DFT results

| crystal | space group | system | functional | remark | result | lab value |
|---|---|---|---|---|---|---|
| LiLuNiSi | F4̄3m | - | TASK | - | electron effective mass 0.60 electron masses | - |
| Ag₃Ru₄ | R3̄m | (0001) in-plane biaxial strain of +1% | PET-MAD-S 1.6 (machine-learned potential) | - | volume 15.3 Å³ per atom | - |
| IrMn | P4/mmm | - | PBEsol | - | volume 12.7 Å³ per atom | volume = 13.53 Å³/atom (diffraction) |
| LiBiO2 | P21/m | - | HSE06+D3(BJ) | doubtful | hole mass (harmonic mean over directions) 6.759 m_e | - |
| ScTiRu6B | P42/mmc | - | r2SCAN | doubtful: two programs disagree under PBEsol | refractive index at 589 nm 4.111 | - |
| C₇H₆N₄S | P1̄ | - | r2SCAN+D3(BJ) | - | volume 10.6 Å³ per atom | volume = 11.13 Å³/atom (100 K, diffraction) |
| Nb₂CoNiSi₄ | Pm | - | HSE06 | - | formation energy -0.46 eV per atom | - |
| Co₄Fe₃Ni | P4̄m2 | at 12 GPa | HSE06 | - | computed band gap 0.00 eV | - |
| Sc₄AgMg₂In | R3̄m | - | SOGGA | - | computed band gap 0.00 eV | - |
| Sc₂GeSe | Cmcm | - | r2SCAN | - | formation energy -1.40 eV per atom | - |
| SrLa2SnO6 | R-3 | - | DSH | - | computed band gap 6.51 eV | - |
| Tl₂NbO₃F | I4mm | - | PET-OMat-S (machine-learned potential) | - | volume 17.8 Å³ per atom | - |